GGA-PBEsol gives Zn2SSe (P-4m2) a lattice constant a of 3.888 Å, a lattice constant c of 5.497 Å, a density of 4.831 g/cm³, a mean distance to the nearest neighbour of 2.360 Å, a shortest distance from Zn to its first shell of neighbours of 2.339 Å and a longest distance from Zn to its first shell of neighbours of 2.425 Å. PBE+D3(BJ) gives Sr2CuO2I2 (I4/mmm) (-1.6% uniaxial strain along [110]) a lattice constant a of 4.008 Å, a lattice constant c of 19.69 Å, a density of 5.507 g/cm³, a mean distance to the nearest neighbour of 2.548 Å, a shortest distance from I to its first shell of neighbours of 3.302 Å and a longest distance from I to its first shell of neighbours of 3.408 Å. In experiments on unstrained Sr2CuO2I2 (I4/mmm), a = 4.03 Å (powder). GGA-PBEsol predicts that AuCu₂ (I4/mmm, tetragonal) has a lattice constant a of 3.045 Å, a lattice constant c of 8.588 Å, a density of 13.51 g/cm³ and a mean distance to the nearest neighbour of 2.536 Å. r²SCAN predicts that S₃Se₅Sn₄ (Cm, monoclinic) (-1% biaxial strain in the (010) plane) has a lattice constant a of 13.00 Å, a lattice constant b of 7.571 Å, a lattice constant c of 7.616 Å, a density of 5.242 g/cm³, a mean distance to the nearest neighbour of 2.633 Å and a shortest distance from S to its first shell of neighbours of 2.582 Å.